Simulation summary

Task: estimate the HSE06 hybrid DFT result for Ba2Ca2Hg4BiSb3 in Cm.
Answer: computed band gap 0.00 eV

Task: estimate the HSE06 hybrid DFT result for tetragonal La2ScAlO6 in I4/m (same cell size and shape as La2LuAlO6).
Answer: onset of the high-absorption region (α ≥ 10/μm) 6.456 eV, optical reflectance for 589 nm light 11.64 %, 589 nm refractive index 2.035, optical constant k at λ = 589 nm 0.000, 193 nm refractive index 2.806 and optical constant k at λ = 193 nm 0.132

Q: What does rSCAN give for Cs2NbBr2I4 in I4/mmm (remark: doubtful: it includes the strain energy of another functional's geometry)?
A: The formation energy is -1.40 eV atom⁻¹.

Q: What does PET-OMat-S (machine-learned potential) give for orthorhombic RuWO5 in Amm2 (biaxially strained by +1.5% in the (100) plane)?
A: The strain energy per atom is 8.248 meV per atom and the average in-plane stress (tensile positive) is 6.206 GPa.

Task: estimate the r2SCAN+SOC result for Ti2WAl2 in C2/m (at 5 GPa).
Answer: computed band gap 0.00 eV

Task: estimate the PBEsol+DMFT result for tetragonal Ba2Fe2OSe2H2 in I4/mmm.
Answer: maximum long-time d-shell magnetic moment in the paramagnetic phase 3.816 μB and largest instantaneous d-electron local moment 3.843 μB

Q: What does TASK give for YAgSe2 in C2/m (remark: doubtful)?
A: The effective mass of electrons is 0.99 mₑ.

Task: estimate the DFT (PBEsol) result for orthorhombic Au4In3Sb in Cmmm.
Answer: DOS within ~0.2 eV of E_F 0.392 states/eV per atom

Q: What does r2SCAN meta-GGA give for Ru4CuAl5 in P4/mmm (+1.5% uniaxial strain along [100])?
A: The cell parameter along the c axis is 14.51 Å, the density ρ is 7.524 g cm⁻³, the average nearest-neighbor distance is 2.560 Å, the shortest center-to-vertex distance in the Cu coordination polyhedron is 2.616 Å, the largest Cu–ligand distance in the first coordination shell is 3.060 Å and the average transverse strain is -0.472 %.

Task: estimate the PET-OMat-S (machine-learned potential) result for tetragonal Mn2Fe3Pt2Ni3 in P4/mmm.
Answer: C44 98.80 GPa, Poisson's ratio (Hill) 0.322, isotropic aggregate V_P 4.920 km s⁻¹, transverse elastic wave velocity in the polycrystal 2.520 km s⁻¹ and θ_D from elastic constants 359.4 K

Q: What does HSE06 hybrid DFT give for FeRuGa in P21/m (remark: doubtful: it includes the strain energy of another functional's geometry)?
A: The energy relative to the Amm2 ordering is -70.27 meV per atom.

Task: estimate the HSE06 hybrid DFT result for monoclinic MoPt2Se5Te in Cm (uniaxial strain ∥ [010]: +0.75%).
Answer: computed band gap 0.48 eV

Task: estimate the r2SCAN+D3(BJ) result for WMo2S2Se2Te2 in P3m1 (-2% biaxial strain in the (0001) plane).
Answer: strain perpendicular to the (0001) plane 0.728 %

Task: estimate the WC result for monoclinic Pb6SSeTe4 in Cm.
Answer: effective mass of electrons 0.14 mₑ

Q: What does SCAN+rVV10 give for tetragonal Sr2NbO4 in I4/mmm?
A: The formation energy is -3.15 eV atom⁻¹.

Q: What does optB88-vdW give for double perovskite NaLa2TaO6 (biaxially strained by +2.4% in the (100) plane)?
A: The computed smallest direct gap is 4.060 eV.

Task: estimate the DFT (PBEsol) result for ZrNbGaC in P3m1 (P3m1 order with 33% unlike pairs).
Answer: V/N 15.2 Å³/atom

Q: What does PET-MAD-S 1.6+D3(BJ) (machine-learned potential) give for orthorhombic carbon dioxide (CO2) in Pbcn (at a pressure of 1 GPa)?
A: The V/N is 13.2 Å³/atom.
Measurements on CO2 (Pa-3) at ambient pressure find a volume of 14.82 Å³/atom (150 K, diffraction).

Q: What does BEEF-vdW give for monoclinic TiSSe in Cm (remark: doubtful: it includes the strain energy of another functional's geometry)?
A: The formation energy is -1.09 eV atom⁻¹.

Task: estimate the PBEsol+DMFT result for tetragonal Hf3FeRh2 in P4/mmm (biaxially strained by +1.2% in the (001) plane).
Answer: maximum long-time d-shell magnetic moment in the paramagnetic phase 0.738 μB, largest instantaneous d-electron local moment 1.807 μB and QP mass enhancement 1.537

Q: What does MACE-MPA-0 (machine-learned potential) give for trigonal Fe7SnAl4 in P-3m1?
A: The incompressibility is 151 GPa.

Q: What does r2SCAN+D3(BJ) give for orthorhombic silver tricyanomethanide (AgC4N3) in Ima2 (at a pressure of 4 GPa) (remark: doubtful)?
A: The effective mass of electrons is 2.77 mₑ.

Q: What does DFT (PBEsol) give for monoclinic Ca2CrTaO6 in C2/m?
A: The highest spin magnetic moment among all atomic sites is 2.564 μB.

Task: estimate the DFT-LDA result for orthorhombic Nb3ReS6Se2 in Imm2.
Answer: DOS within ~0.4 eV of E_F 0.421 states/eV per atom

Q: What does r2SCAN+rVV10 give for CdMgSeTe in R3m?
A: The V/N is 30.4 Å³/atom.

Task: estimate the r2SCAN meta-GGA result for cubic Ni6BBi2 in Fm-3m.
Answer: incompressibility 148 GPa

Q: What does HSE06 hybrid DFT give for trigonal Zn7HgSe7Te in P3m1 (uniaxial strain ∥ [0001]: +1%)?
A: The V/N is 24.7 Å³/atom.

Q: What does DFT (PBEsol) give for orthorhombic Mg2Cd2ZnTe5 in Imm2?
A: The isotropic aggregate V_P is 3.465 km s⁻¹, the transverse elastic wave velocity in the polycrystal is 1.691 km s⁻¹ and the θ_D from elastic constants is 177.1 K.

Task: estimate the DFT (PBEsol) result for rhombohedral BaSrSbI in R3m.
Answer: effective mass of electrons 0.37 mₑ

Task: estimate the HSE06 hybrid DFT result for monoclinic Co3PtNi2 in P2/m (uniaxial strain ∥ [010]: +0.75%).
Answer: net magnetic moment μ 1.36 Bohr magnetons per atom

Q: What does DFT-LDA give for tetragonal Mg2Zr2NiPdIn2 in P-4m2?
A: The computed band gap is 0.00 eV.

Q: What does HSE06+BSE give for cubic calcium hydride (CaH2) in Fm-3m?
A: The RI at 589 nm (incl. excitons) is 2.308.